Task: estimate the PBE result for α-GaPO4 (+2.4% (0001) biaxial strain).
Answer: calculated band gap 4.83 eV
In the lab, unstrained GaPO4 (P3121) shows a band gap of 7.1 eV.